Within r2SCAN+rVV10, rhombohedral Cd3 P2 Se2 Th1 in R3m, No. 160 is found to have a G of 16 GPa and a Young modulus of 45 GPa.
Within r2SCAN+D4, trigonal Ga1 Te3 in P-3m1, No. 164 is found to have a G of 17 GPa and a Young modulus of 42 GPa.
Within r2SCAN, orthorhombic Na1 Nb2 O5 in Cmcm, No. 63 is found to have a G of 48 GPa and a Young modulus of 129 GPa.
HgIn2(P2S6)2 in P2 was studied in r2SCAN+rVV10, where its G equals 16 GPa and its Young modulus equals 39 GPa.
Within r2SCAN, rhombohedral Al1 Co4 Ge3 in R3, No. 146 is found to have a G of 97 GPa and a Young modulus of 246 GPa.
Mn5Si2 in P41212 was studied in r2SCAN, where its G equals 77 GPa and its Young modulus equals 181 GPa.
rhombohedral Ba13 O39 W10 in R-3m, No. 166 was studied in r2SCAN, where its G equals 57 GPa and its Young modulus equals 147 GPa.
Within r2SCAN, tetragonal Ba2YCu3O6 is found to have a G of 47 GPa and a Young modulus of 124 GPa.
Within r2SCAN, tetragonal C3 Nb1 Ta2 in I4/mmm, No. 139 is found to have a G of 229 GPa and a Young modulus of 557 GPa.
Within PBEsol, rhombohedral Ru3 Si1 Y2 in R-3m, No. 166 is found to have a G of 44 GPa and a Young modulus of 122 GPa.
La2HfTe4Se in Pnma was studied in r2SCAN+rVV10, where its G equals 27 GPa and its Young modulus equals 70 GPa.
LaPd2 in P-62m was studied in r2SCAN, where its G equals 19 GPa and its Young modulus equals 52 GPa.
tetragonal Fe4 Mo1 Sb4 in I4/m, No. 87 was studied in r2SCAN, where its G equals 27 GPa and its Young modulus equals 71 GPa.
rhombohedral Al6 Cu7 O14 Tl1 in R-3, No. 148 was studied in r2SCAN, where its G equals 73 GPa and its Young modulus equals 193 GPa.
As measured, BeAl2O4 (Pnma) has a shear modulus of 158.58 GPa (olivine, 298 K, Hill average from single-crystal constants, ultrasonic pulse) and a Young's modulus of 446 GPa. olivine-type beryllium aluminium oxide was studied in r2SCAN+rVV10, where its G equals 165 GPa and its Young modulus equals 403 GPa.
triclinic In1 Mo3 O6 in P-1, No. 2 was studied in r2SCAN, where its G equals 34 GPa and its Young modulus equals 87 GPa.
Within r2SCAN, Ba4Ni3O10 in Cmce is found to have a G of 53 GPa and a Young modulus of 138 GPa.
tetragonal B2 Cs1 Si1 in I4/mmm, No. 139 was studied in r2SCAN+rVV10, where its G equals 21 GPa and its Young modulus equals 54 GPa.
Within r2SCAN, ThRuGaH2 in P63/mmc is found to have a G of 32 GPa and a Young modulus of 89 GPa.
cubic Rh1 Sc1 Te1 in F-43m, No. 216 was studied in r2SCAN, where its G equals 52 GPa and its Young modulus equals 137 GPa.
Within r2SCAN, calciotantite (CaTa4O11) is found to have a G of 56.9 GPa and a Young modulus of 155 GPa.
orthorhombic La2 O6 W1 in P212121, No. 19 was studied in r2SCAN, where its G equals 47 GPa and its Young modulus equals 125 GPa.
orthorhombic Ca1 O4 Tl1 V1 in Pnma, No. 62 was studied in r2SCAN, where its G equals 30 GPa and its Young modulus equals 79 GPa.
Pd19Tl5 in Pmm2 was studied in r2SCAN, where its G equals 37 GPa and its Young modulus equals 103 GPa.
Within r2SCAN+rVV10, triclinic As2 Br1 Cu1 F1 In1 O4 in P-1, No. 2 is found to have a G of 13 GPa and a Young modulus of 34 GPa.
triclinic O20 Sb1 Ti6 Zr3 in P1, No. 1 was studied in r2SCAN, where its G equals 76 GPa and its Young modulus equals 200 GPa.
Within r2SCAN+rVV10, w-indium mononitride is found to have a G of 56 GPa and a Young modulus of 148 GPa.
As measured, TaB2 (P6/mmm) has a shear modulus of 228 GPa (powder) and a Young's modulus of 551 GPa (powder). Within r2SCAN+rVV10, AlB2-type tantalum diboride is found to have a G of 209 GPa and a Young modulus of 516 GPa.
CdBe2S3 in Cmc21 was studied in r2SCAN+rVV10, where its G equals 43 GPa and its Young modulus equals 110 GPa.
Measurements on ZnP2 (P41212) find a shear modulus of 39.3 GPa (single crystal, ultrasonic velocities). Within r2SCAN+rVV10, ZnP2 in Pna21 is found to have a G of 47 GPa and a Young modulus of 119 GPa.
Within r2SCAN+U, monoclinic nickel diiodate (Ni(IO3)2) in P21, No. 4 is found to have a G of 24 GPa and a Young modulus of 60 GPa.
NaLu2Se3 in P63/mmc was studied in r2SCAN, where its G equals 27 GPa and its Young modulus equals 70 GPa.